ordered Hf1.5Zr0.5N (Amm2, No. 38) by HISS => computed band gap 0.00 eV
AgMgCuSe2 (P2/c) by MS-B86bl => computed smallest direct gap 1.869 eV
WGe5C6 (C222) by PET-OMAD-S (machine-learned potential) => volume 12.3 Å³/atom
AlSb (aluminum antimonide) (P42/mnm, No. 136) by HSE06 hybrid DFT (remark: without LO-TO splitting) => highest zone-center phonon 336 cm-1 [experiment: AlSb (F-43m): highest zone-centre phonon 319 cm⁻¹ (infrared reststrahlen reflectivity)]
ZrTa2C (Cmmm, No. 65), under biaxial strain of +2% in the (001) plane, other dimensions fixed by HSE06 hybrid DFT => lowest optical phonon at the zone centre (negative if imaginary) 119.1 cm⁻¹
L11 CuNi (R-3m) by HSE06 hybrid DFT (remark: doubtful) => density of states within about 0.4 eV of the Fermi level 0.186 states/eV per atom, spin polarisation near the Fermi level 28.88 %, highest zone-centre vibration of the computed cell 262.2 cm⁻¹, largest spin moment on one atom 1.159 μB
InGa3P3As (R3m, No. 160), -1% (0001) biaxial strain by MS0 => mean in-plane stress, positive in tension -1.759 GPa
Ti2GaN (R-3m, No. 166), external pressure of 20 GPa by PBEsol+DMFT => largest lasting moment of a d shell in the paramagnet 0.063 μB, largest instantaneous moment of a d shell 1.546 μB, mass enhancement of the quasiparticles 1.160
Hf2TaC2N (I4mm) by HISS+SOC => density of states within about 0.2 eV of the Fermi level 0.207 states/eV per atom
Sb2SSeTe (P21/m, No. 11), +1% (010) biaxial strain by HSEsol => computed band gap 0.48 eV
BaCaGa (I4mm, No. 107) by HSE06 hybrid DFT (remark: doubtful: it includes the strain energy of another functional's geometry) => formation energy -0.27 eV/atom
Mg2Al2Te4Se (P-3m1), +1% uniaxial strain along [1-100], other dimensions held by r2SCAN+D3(BJ) (remark: without LO-TO splitting) => highest zone-center phonon 415 cm-1
C40 tantalum disilicide by revTPSS => computed band gap 0.00 eV [experiment: band gap 0 eV (a metal, no gap)]
LaMn2Ge2N (Cmmm, No. 65) by HSE06 hybrid DFT => density of states within about 0.4 eV of the Fermi level 0.387 states/eV per atom, largest spin moment on one atom 3.797 μB
Sc2InYN4 (P2/m, No. 10) by GGA-PBEsol (remark: without LO-TO splitting) => highest zone-center phonon 612 cm-1
SrZn2O3 (Immm, No. 71) by DD-RSH-CAM => computed smallest direct gap 5.129 eV
Hf2Nb2CN (Cmmm, No. 65) by r2SCAN+SOC => volume 14.8 Å³/atom
Hf2PtTe6 (P-3m1, No. 164) by r2SCAN+D3(BJ) => density of states within about 0.2 eV of the Fermi level 0.205 states/eV per atom
K4H4TeSSe2 (Cm, No. 8) by r2SCAN meta-GGA => electron effective mass 0.41 m_e
Zr3Nb3SiAs2 (P-62m) by PBEsol+DMFT => largest lasting moment of a d shell in the paramagnet 0.285 μB, largest instantaneous moment of a d shell 1.766 μB, mass enhancement of the quasiparticles 1.142
Mg3Cd2ZnTe6 (P3m1, No. 156) by r2SCAN meta-GGA => computed smallest direct gap 1.551 eV
Ba3W2O9 (R-3m, No. 166) by GGA-PBEsol => volume 13.9 Å³/atom [experiment: Ba3W2O9 (R-3c): volume 14.80 Å³/atom (diffraction)]
YScIn2N4 (R-3m, No. 166) by GGA-PBEsol => elastic constant C13 98.51 GPa, elastic constant C33 327.9 GPa, elastic constant C44 76.83 GPa, Poisson's ratio (Hill average) 0.276, longitudinal speed of sound in a polycrystal 6.731 km/s, transverse speed of sound in a polycrystal 3.744 km/s
ordered Ge0.25Si0.75 (I-42d, No. 122), under uniaxial strain of -3% in the [100] direction by HSE06 hybrid DFT => computed band gap 0.65 eV
Sc6SiGe2Se3 (C2/m, No. 12) by HSEsol => density of states within about 0.4 eV of the Fermi level 0.162 states/eV per atom, energy of mixing from Sc2GeSe and Sc2SiSe in the R-3m structure 0.066 meV/atom
Mo2Zn (P-3m1), on the lattice of Mo2Al by MS2 => density of states within about 0.2 eV of the Fermi level 0.354 states/eV per atom, mean Fermi velocity 5.909 10⁵ m/s
LiCd2GaO4 (I-42m, No. 121) by HISS => computed smallest direct gap 3.339 eV, hole mass (harmonic mean over directions) 0.925 m_e
PdNiAgIn2 (P3m1, No. 156) by vdW-DF3-opt1 => density of states within about 0.2 eV of the Fermi level 0.525 states/eV per atom
4H-SiC (P63mc), +4.5% shear strain between [0001] and [1-100] by DFT-LDA => lowest optical phonon at the zone centre (negative if imaginary) 189.5 cm⁻¹
AlB3PAs3 (Pm, No. 6) by r2SCAN meta-GGA (remark: doubtful: the gap is so narrow that the bands may be crossed or inverted) => computed smallest direct gap 0.501 eV
SrZnO2 (strontium zinc oxide) (R-3m, No. 166) by GGA-PBEsol => electron effective mass 0.52 m_e
CsKCaBrI3 (Imm2, No. 44) by HSE06 hybrid DFT => formation energy -1.86 eV/atom